BeZn2Ge3As6 (space group C2) by HSEsol (remark: doubtful) => theoretical band gap E_g 0.34 eV
As4Ge2MgZn (space group I-4) by HSE06 hybrid DFT => crystal density 4.670 g/cm^3, mean nearest-neighbor separation 2.464 angstrom, cell length a 5.819 angstrom, lattice parameter c 11.23 angstrom, Mg–neighbour distance averaged over the 4 closest atoms 2.585 angstrom, Zn–neighbour distance averaged over the 4 closest atoms 2.498 angstrom
InSc2Zn (space group P4/mmm), under +2.25% shear between [100] and [001] by r2SCAN meta-GGA (remark: without LO-TO splitting) => highest phonon wavenumber at q = 0 (without LO–TO splitting) 229 cm⁻¹
HK3O4Se (space group P-43m) by r2SCAN meta-GGA => crystal density 2.495 g/cm^3, mean nearest-neighbor separation 2.150 angstrom, cell length a 5.582 angstrom, ⟨d⟩ from the K site to its 6 NNs 2.776 angstrom
AlGa3P2Sb2 (space group P3m1), -2% [11-20] uniaxial strain by PET-OMat-S (machine-learned potential) => V/N 25.1 A^3/atom
In2NZn6 (space group Fm-3m) by HISS => theoretical band gap E_g 0.00 eV
Br6CsHgIn (space group P312) by HSE12 => theoretical minimum direct energy gap 3.751 eV
SrPtSi3 (space group I4mm) by mBEEF => density of states within about 0.2 eV of the Fermi energy 0.297 states/eV per atom
BiGaO3 (space group Pcca), +1.5% biaxial strain in the (010) plane, other dimensions held by r2SCAN meta-GGA (remark: without LO-TO splitting) => highest phonon wavenumber at q = 0 (without LO–TO splitting) 726 cm⁻¹
Ca2AuP (space group Fm-3m) by B1WC => theoretical band gap E_g 0.83 eV
CoNb2Ru3 (space group R-3m), in the Nb2Fe3Co lattice by r2SCAN meta-GGA => lowest optical phonon frequency at Γ (imaginary shown as negative) -139.8 cm⁻¹
S (space group Cmme), at 8 GPa by r²SCAN+D3(BJ) => V/N 18.9 A^3/atom [lab value: S (Fddd) at ambient pressure: volume 25.78 Å³/atom (diffraction)]
MoNi2Pt (space group I4/mmm) by SevenNet-0 (machine-learned potential) (remark: doubtful: it relaxed to a cell whose proportions differ from the given one's by over 8%) => formation enthalpy -0.30 eV per atom
CrFeW2 (space group Fm-3m) by r2SCAN meta-GGA => V/N 13.6 A^3/atom
Cd3STe3Zn (space group R3m) by r²SCAN+D3(BJ) => formation enthalpy -0.57 eV per atom
Ge2LaPt2 (space group I4/mmm) by DFT (PBEsol) => V/N 19.2 A^3/atom